| Crystal | Symmetry | Case | experiment | Theory | Remark | Result |
|---|---|---|---|---|---|---|
| polar orthorhombic (Pca21) Hf0.5Zr0.5O2 with N on 3.12% of the anion sites and compensating vacancies on 1.56% of the O sites | - | (111) film at -2% biaxial strain, one quasi-random Hf16Zr16O61N2 cell | - | r2SCAN+rVV10 | not checked against measurements | a lattice parameter 5.207 Å; cell length b 5.009 Å; cell parameter c 5.054 Å |
| layered hexagonal (held flat) AlN with Mg on 16.7% of the cation sites and Hf on 16.7% of the cation sites | - | clamped to the wurtzite phase's (0001) plane at +1% biaxial strain, one quasi-random Al32Mg8Hf8N48 cell | - | DFT-LDA | not checked against measurements | a lattice parameter 3.251 Å; cell parameter c 4.406 Å |
| TiO$_{2}$/SiO$_{2}$ superlattice (anatase structure, (100) orientation) | - | 2 and 1 cation planes in turn, stress-free, space group P1, the ideal anatase cell's axes | - | r2SCAN+rVV10 | not checked against measurements | unit cell parameter a 3.499 Å; unit-cell dimension b 3.759 Å; unit-cell edge length c 10.053 Å; V/Z 33.05 Å³; maximum deviation from 90° of the angles between lattice vectors 0.5 degrees |
| zinc blende BeO with Zn on 33.3% of the cation sites | - | stress-free, one quasi-random Be32Zn16O48 cell | - | DFT (PBEsol) | not checked against measurements | a lattice parameter 4.047 Å |
| yttrium- and phosphorus-doped TiO$_{2}$ anatase (1 Y and 1 P in place of titanium in 16 formula units) | - | most stable configuration found, fully relaxed, Pm symmetry, ideal anatase axes, a ≤ b | - | r2SCAN+rVV10 | not checked against measurements | unit cell parameter a 3.707 Å; unit-cell dimension b 3.860 Å; unit-cell edge length c 9.778 Å; V/Z 34.98 Å³; maximum deviation from 90° of the angles between lattice vectors 0.2 degrees |
| layered hexagonal AlN co-doped with 16.7 cat% Mg and 16.7 cat% Ge, held flat | - | no applied stress, one SQS realization with cell contents Al$_{32}$Mg$_{8}$Ge$_{8}$N$_{48}$ | - | DFT (PBEsol) | not checked against measurements | a lattice parameter 3.344 Å; cell parameter c 4.231 Å |
| (B, Y)-codoped AlN in the rocksalt structure (8.33% and 8.33% of cation sites, respectively) | - | no applied stress, one SQS realization with cell contents Al$_{40}$B$_{4}$Y$_{4}$N$_{48}$ | - | r2SCAN meta-GGA | not checked against measurements | a lattice parameter 4.159 Å |
| rutile TiO2 with 1 In for Ti and 1 interstitial H in 16 formula units | - | lowest arrangement found, stress-free, space group P1, the ideal rutile cell's axes a ≤ b | - | r2SCAN+rVV10 | not checked against measurements; the rutile cell can't hold a distortion that may lower it | unit cell parameter a 4.578 Å; unit-cell dimension b 4.653 Å; unit-cell edge length c 2.975 Å; V/Z 31.68 Å³; maximum deviation from 90° of the angles between lattice vectors 0.5 degrees |
| polar Pca2₁ phase of Hf$_{0.5}$Zr$_{0.5}$O$_{2}$ with 6.25 cat.% Tm and compensating vacancies on 1.56% of O sites | - | no applied stress, one SQS realization with cell contents Hf$_{15}$Zr$_{15}$Tm$_{2}$O$_{63}$ | - | r2SCAN+rVV10 | not checked against measurements | a lattice parameter 5.259 Å; cell length b 5.052 Å; cell parameter c 5.088 Å |
| w-AlN with 25% of the cation sites occupied by Mg and 25% by Hf (dopants in fully substituted c-axis columns) | - | supercell of Al$_{24}$Mg$_{12}$Hf$_{12}$N$_{48}$, σ$_{ij}$ = 0 for all components | - | DFT (PBEsol) | not checked against measurements | a lattice parameter 3.333 Å; cell parameter c 4.934 Å |
| (110) SrTiO$_{3}$/SrHfO$_{3}$ perovskite SL | - | 1:3 cation-layer sequence, relaxed to zero stress, P21, a$_{pc}$ ≤ b$_{pc}$ | - | DFT-LDA | not checked against measurements | unit cell parameter a 3.990 Å; unit-cell dimension b 3.990 Å; unit-cell edge length c 4.017 Å; V/Z 63.93 Å³; average M–X–M angle between connected octahedra 158.0 degrees; maximum deviation from 90° of the angles between lattice vectors 0.2 degrees |
| zinc blende GaN co-doped with 12.5% Be and 12.5% Hf on the cation sites | - | no applied stress, one SQS realization with cell contents Ga$_{36}$Be$_{6}$Hf$_{6}$N$_{48}$ | - | DFT-LDA | not checked against measurements | a lattice parameter 4.450 Å |
| (V, Li) co-doped rutile TiO$_{2}$ with 3 V and 1 Li on Ti sites in 16 formula units | - | most stable configuration found, cell and ions fully relaxed, P1 symmetry, ideal rutile axes (a ≤ b) | - | DFT (PBEsol) | not checked against measurements | unit cell parameter a 4.595 Å; unit-cell dimension b 4.596 Å; unit-cell edge length c 2.925 Å; V/Z 30.88 Å³; maximum deviation from 90° of the angles between lattice vectors 0.7 degrees |
| zinc blende ZnO with Na on 16.7% of the cation sites and Ga on 16.7% of the cation sites | - | stress-free, one quasi-random Zn32Na8Ga8O48 cell | - | r2SCAN meta-GGA | not checked against measurements | a lattice parameter 4.607 Å |
| rutile TiO$_{2}$ codoped with 1 Lu_Ti and 1 F_O per 16 f.u. | - | lowest in energy of the arrangements tried, relaxed to σ$_{ij}$ = 0, Cm space group, indexed on the ideal rutile cell with a ≤ b | - | DFT (PBEsol) | not checked against measurements; the rutile cell can't hold a distortion that may lower it | unit cell parameter a 4.621 Å; unit-cell dimension b 4.621 Å; unit-cell edge length c 2.967 Å; V/Z 31.69 Å³; maximum deviation from 90° of the angles between lattice vectors 0.3 degrees |
| CaTiO$_{3}$ perovskite (2 Er_Ti + 1 O vacancy per 8 f.u.) | - | most stable configuration found, fully relaxed, P1 symmetry, pseudocubic a ≤ b ≤ c | - | DFT (PBEsol) | not checked against measurements | unit cell parameter a 3.851 Å; unit-cell dimension b 3.862 Å; unit-cell edge length c 3.989 Å; V/Z 59.33 Å³; average M–X–M angle between connected octahedra 147.9 degrees; maximum deviation from 90° of the angles between lattice vectors 0.4 degrees |
| cubic (zinc blende) Al$_{0.67}$Sc$_{0.33}$N with 4.17% cation substitution by Si and 4.17% anion substitution by C | - | no applied stress, one SQS realization with cell contents Al$_{30}$Sc$_{16}$Si$_{2}$C$_{2}$N$_{46}$ | - | r2SCAN+rVV10 | not checked against measurements | a lattice parameter 4.530 Å |
| sphalerite-type ZnO with Zr occupying 2.08% of the cation sublattice and compensating vacancies occupying 2.08% of it | - | no applied stress, one SQS realization with cell contents Zn$_{46}$ZrO$_{48}$ | - | r2SCAN+rVV10 | not checked against measurements | a lattice parameter 4.549 Å |
| rock-salt ZnO with 12.5% La substitution and 6.25% compensating cation vacancies (both per cation site) | - | no applied stress, one SQS realization with cell contents Zn$_{39}$La$_{6}$O$_{48}$ | - | r2SCAN+rVV10 | not checked against measurements | a lattice parameter 4.394 Å |
| rock salt AlN with Mg on 6.25% of the cation sites and W on 2.08% of the cation sites | - | stress-free, one quasi-random Al44Mg3WN48 cell | - | DFT (PBEsol) | not checked against measurements | a lattice parameter 4.070 Å |
| zinc blende AlN co-doped with 4.17% Be and 4.17% Sn on the cation sites | - | no applied stress, one SQS realization with cell contents Al$_{44}$Be$_{2}$Sn$_{2}$N$_{48}$ | - | r2SCAN+rVV10 | not checked against measurements | a lattice parameter 4.375 Å |
| rutile TiO$_{2}$ codoped with 1 Dy_Ti and 1 F_O per 16 f.u. | - | lowest in energy of the arrangements tried, relaxed to σ$_{ij}$ = 0, Cm space group, indexed on the ideal rutile cell with a ≤ b | - | r2SCAN+rVV10 | not checked against measurements; the rutile cell can't hold a distortion that may lower it | unit cell parameter a 4.617 Å; unit-cell dimension b 4.618 Å; unit-cell edge length c 2.998 Å; V/Z 31.95 Å³; maximum deviation from 90° of the angles between lattice vectors 1.2 degrees |
| Ge$_{3}$N$_{4}$ (germanium nitride) | P6$_{3}$/m | β-Si$_{3}$N$_{4}$ structure | - | DFT (PBEsol) | - | unit-cell parameter a 8.053 Å; cell parameter along the c axis 3.083 Å |
| sphalerite-type ZnO with Sc occupying 12.5% of the cation sublattice and compensating vacancies occupying 6.25% of it | - | no applied stress, one SQS realization with cell contents Zn$_{39}$Sc$_{6}$O$_{48}$ | - | r2SCAN+rVV10 | - | a lattice parameter 4.533 Å |
| HfOsGe | P-62m | - | - | r2SCAN meta-GGA | the lattice has imaginary phonons at 295 K in one or more functionals | unit-cell parameter a 6.6887 Å; cell parameter along the c axis 3.7837 Å |
| layered hexagonal AlN co-doped with 16.7 cat% Ca and 16.7 cat% Hf, held flat | - | in-plane lattice fixed to that of wurtzite (0001) at +2% biaxial strain, one Al$_{32}$Ca$_{8}$Hf$_{8}$N$_{48}$ special quasirandom structure | - | DFT-LDA | not checked against measurements | a lattice parameter 3.343 Å; cell parameter c 4.469 Å |
| zinc blende ZnO co-doped with 25% Na and 25% Sc on the cation sites | - | no applied stress, one SQS realization with cell contents Zn$_{24}$Na$_{12}$Sc$_{12}$O$_{48}$ | - | DFT-LDA | not checked against measurements | a lattice parameter 4.657 Å |
| CaAg$_{2}$ | Imma | - | a = 4.68, b = 7.26, c = 8.14 Å (diffraction, on the paper's own axes) | RPBE | - | unit-cell parameter a 4.8135 Å; unit cell dimension b 7.4494 Å; cell parameter along the c axis 8.3482 Å |
| layered hexagonal AlN co-doped with 4.17 cat% In and 4.17 cat% Y, held flat | - | no applied stress, one SQS realization with cell contents Al$_{44}$In$_{2}$Y$_{2}$N$_{48}$ | - | DFT (PBEsol) | not checked against measurements | a lattice parameter 3.348 Å; cell parameter c 4.234 Å |
| perovskite BaZrO$_{3}$ with 1 In and 1 Ta both substituting for Zr per 8 formula units | - | most stable configuration found, fully relaxed, P$\bar{1}$ symmetry, pseudocubic a ≤ b ≤ c | - | DFT (PBEsol) | not checked against measurements; its symmetry isn't settled | unit cell parameter a 4.160 Å; unit-cell dimension b 4.173 Å; unit-cell edge length c 4.174 Å; V/Z 72.45 Å³; average M–X–M angle between connected octahedra 172.9 degrees; maximum deviation from 90° of the angles between lattice vectors 0.1 degrees |
| layered hexagonal GaN co-doped with 8.33 cat% Li and 16.7 cat% Ti, held flat | - | no applied stress, one SQS realization with cell contents Ga$_{36}$Ti$_{8}$Li$_{4}$N$_{48}$ | - | DFT (PBEsol) | not checked against measurements | a lattice parameter 3.352 Å; cell parameter c 4.536 Å |
| zinc blende AlN co-doped with 4.17% Sr and 4.17% Si on the cation sites | - | no applied stress, one SQS realization with cell contents Al$_{44}$Sr$_{2}$Si$_{2}$N$_{48}$ | - | DFT (PBEsol) | not checked against measurements | a lattice parameter 4.413 Å |